DFT results

| Formula | Symmetry | System | observed | Theory | Remark | Result |
|---|---|---|---|---|---|---|
| Fe2Pt | P-3m1 | at 20 GPa | - | DFT-PBEsol | - | magnetic moment 1.9 μB/atom |
| MgHgSeTe | R3m | - | - | PET-OMat-S (machine-learned potential) | - | formation energy -0.6 eV/atom |
| AgZrP2 | P4/nmm | - | - | DFT-PBEsol | - | density of states within about 0.2 eV of the Fermi level 0.358 states/eV per atom |
| calcite-type NiCO3 | - | +2% uniaxial strain along [1-100] | NiCO3 (R-3c): ordered moment = 1.9 μB (for Ni, at 4.5 K, by neutron diffraction, on a powder) | DFT-PBEsol | not the ground state | hole mass (harmonic mean over directions) 1.853 m_e; largest spin moment on one atom 1.593 μB; energy relative to the unstrained cell 2.406 meV/atom; uniaxial stress, positive in tension 4.634 GPa |
| stannite InMn2CuSe4 | - | -0.5% uniaxial strain along [110] | - | DFT-HSE06 | - | volume 25 Å³/atom |
| MgCdZnSe2S | P21 | - | - | DFT-HSE06 | - | calculated band gap 2.6 eV |
| LaHI2 | P63/mmc | - | - | PET-OMat-S+D3(BJ) (machine-learned potential) | without LO-TO splitting | highest zone-center phonon 889 cm-1 |
| YSc4GaN6 | P3m1 | - | - | evGW0@r2SCAN | - | calculated band gap 1.3 eV |
| VNiCo4S8 | R3m | +2% biaxial strain in the (0001) plane | - | DFT-r2SCAN | - | volume 15 Å³/atom |
| Cd2K2STeSe | Cm | +0.75% biaxial strain in the (001) plane | - | DFT-r2SCAN | - | electron effective mass 0.23 m_e |
| Ca4H6BrCl | C2/m | +3% uniaxial strain along [010] | - | MS0 | doubtful | electron effective mass 0.68 m_e |
| In | Im-3m | - | In (I4/mmm): volume = 26.14 Å³/atom (diffraction) | DFT-r2SCAN | - | volume 27 Å³/atom |